Calculations on Fe18CoGa4Te4 in P4/mmm with r2SCAN meta-GGA yield a computed electronic band gap of 0.00 eV.

Calculations on B6 Fe1 V1 in Pmn2₁ with r2SCAN meta-GGA yield a shear modulus μ of 225 GPa and an elastic modulus (E) of 531 GPa.

With the study of doping limits (r²SCAN, against HSE06's band edges), we obtain for Cd8GeSi3O16 in C222 an EF − EV at the p-type doping limit of 0.94 eV and an EC − EF at the n-type doping limit of -0.95 eV.

With r²SCAN+rVV10, we obtain for a beryllium fluoride(110) slab in C2/m a surface energy σ of 0.48 J/m2.

Calculations on Ir1 O4 V1 in P2₁/c with HSE06 hybrid DFT yield an average volume per atom of 10.1 Å3/atom.

With r2SCAN meta-GGA, we obtain for SiTe2 in I-43m an average volume per atom of 43.2 Å3/atom.

Calculations on Au1 Ga1 Hf1 in P6₃mc with r2SCAN meta-GGA yield a computed electronic band gap of 0.00 eV.

With HSE06 hybrid DFT, we obtain for BWO in P2₁2₁2₁ an average volume per atom of 14.6 Å3/atom. As measured, Bi2WO6 (Pca21) has a volume of 13.53 Å³/atom (296 K, diffraction).

With r2SCAN meta-GGA, we obtain for As2 K1 Si10 Ta1 Ti5 in Imm2 a bulk modulus K of 104 GPa.

With GGA-PBEsol, we obtain for Ga1 La1 Ni1 in P4/nmm an average volume per atom of 20.5 Å3/atom. When Ga1 La1 Ni1 (P21/c) is measured, the volume is 20.64 Å³/atom (diffraction).

Calculations on Ac1 As1 in Fm3̄m with r2SCAN meta-GGA yield a bulk modulus K of 64 GPa.

Calculations on La3 N1 O7 in P1̄ with HSE06 hybrid DFT yield a computed electronic band gap of 3.07 eV.

With r2SCAN meta-GGA, we obtain for Pa2SnO6 in P-1 an average volume per atom of 14.4 Å3/atom.

Calculations on Na2 O7 Sn2 Zr1 in P1̄ with HSE06 hybrid DFT yield a computed electronic band gap of 4.62 eV.

With r2SCAN meta-GGA, we obtain for Mo1 Nb4 O13 in Pm a shear modulus μ of 52 GPa and an elastic modulus (E) of 137 GPa.

With r²SCAN+U, we obtain for ferric vanadate in P1̄ a computed Eg^dir of 2.48 eV. Experimentally, FeVO4 (phase I, P-1) has a band gap of 2.1 eV.

With HSE06 hybrid DFT, we obtain for alpha-Mg2V2O7 in P21/c a ΔEf of -2.64 eV/atom. Experimentally, Mg2V2O7 (phase not stated) has a formation enthalpy of -2842.2 kJ/mol (298 K).

Calculations on SrSn3Sb4 in Pnma with r²SCAN+rVV10 yield an average formation energy E_f for a vacancy set of 1.30 eV.

Calculations on Sb1 Ta1 in Fm3̄m (no spin) with r²SCAN+rVV10 yield an average volume per atom of 22.0 Å3/atom.

Calculations on Ag2 Ra1 S4 Sn1 in I222 with r2SCAN meta-GGA yield a computed electronic band gap of 0.95 eV.

Calculations on silicon carbide in Pbca with a calculation of effective masses (r²SCAN on HSE06's structure, without spin-orbit coupling) yield an energy separation between the CBM and the opposite-spin conduction band edge of 0.00 eV, a CB to CB+1 separation ΔE at the CBM k-point of 0.55 eV, a minimum VB1–VB2 splitting over states near the VBM of 0.16 eV, a mh* along the lightest direction of 0.51 m_e, a hole effective mass in the heaviest direction of 1.43 m_e and a splitting between the spin-up and spin-down valence band maxima of 0.00 eV. Measurements on SiC (6H, P63mc) find a hole mass of 1 m_e (p-type, Hall measurements).

With G0W0@r²SCAN, we obtain for O12 Pb3 Ti2 Zr1 in P2/c a computed electronic energy gap Eg in the G0W0 approximation of 1.81 eV.

Calculations on Al8 H8 Mo3 N16 Nb1 in P6₃/mmc with r2SCAN meta-GGA yield a net magnetization of 0.00 μB per atom.

With r²SCAN+rVV10, we obtain for ordered Mg₀.₂₅Zn₀.₇₅Po in P4̄3m a shear modulus μ of 16 GPa and an elastic modulus (E) of 44 GPa.

With r2SCAN meta-GGA, we obtain for Bi2 Cs1 Nb3 O12 Rb2 in R3̄m a mass density of 5.02 g cm⁻³ and an atomisation energy per atom of 5.29 eV/atom.

Calculations on Bi3 O6 Y1 in C2 with r2SCAN meta-GGA yield a net magnetization of 0.00 μB per atom.

Calculations on AsTe3 in R-3m with HSE06 hybrid DFT yield a computed Eg^dir of 0.37 eV and a computed band-gap energy (incl. SOC) of 0.00 eV.

Calculations on a spinel germanium(IV) nitride(310) slab with r2SCAN meta-GGA yield a surface energy σ of 2.00 J/m2.

Calculations on a Ba3 Cr1 O5(101) slab in I4/mcm (on: anion) with r²SCAN+U yield a H adsorption energy at an anion site of -0.99 eV.

With r2SCAN meta-GGA, we obtain for Cr2 O12 Ti1 Zr2 in P1̄ an average volume per atom of 13.1 Å3/atom.

Calculations on Ni5 Si1 Te2 in I4/mmm with r2SCAN meta-GGA yield a shear modulus μ of 27 GPa and an elastic modulus (E) of 63 GPa.

Calculations on As6 Ru7 Sc4 in Im3̄m with r2SCAN meta-GGA yield a computed electronic band gap of 0.00 eV.